DFT results

Formula; Space group; Case; Method; Remark; Maximum local spin moment [Bohr magnetons]; experimental value
RbNbAsO5Cl; P4/nmm; neutral Cl vacancy, 36-atom cell; r2SCAN; doubtful; 0.386; -
Ra2TeF2; I4/mmm, No. 139; Sb_Te defect, 1 out of 5; r2SCAN; doubtful; 0.590; -
Al4PAsSb2; R3m, No. 160; neutral Al_Sb defect (site 2 of 2), 32 atoms/cell; WC; -; 0.000; -
FeRbSe2; C2/c, No. 15; -; SCAN+rVV10; -; 3.453; ordered moment = 2.66 μB (powder, for Fe, neutron diffraction)
Rb2RuCl5Br; I4mm; (100) surface, 10.6 Å film; HSE06; -; 1.563; -
CuCa2F8; C2/m, No. 12; -; HSE12; -; 0.600; -
MnCrO2F2; Cmmm, No. 65; -; HSE06; -; 3.496; -
UK2O4; I4/mmm, No. 139; substitutional vanadium impurity at the U site, dopant: V, 20%; LDA+U; doubtful: this method may have relaxed the cell to another structure than the given one; 0.162; -
OsLiCl6; C2/m, No. 12; -; r2SCAN; -; 1.748; -
CoGdB2; Cc, No. 9; -; BEEF-vdW; -; 6.779; -
Bi2SO6; C2/c; H substituting for O (site 1 of 3), 2.78% H; r2SCAN; doubtful; 0.187; -
(010) FeSrO2Cl surface; C2/m, No. 12; 7.8 Å thick; PBEsol; not the ground state; 3.414; -